## zircon-type CeVO$_{4}$
optB86b-vdW results
Ce spin moment: 0.72 μ_B

## alpha-PdSn$_{2}$
LAK results
length of lattice vector a: 6.700 angstrom
c: 25.134 angstrom
experiment: a = 6.491, c = 24.353 Å (diffraction)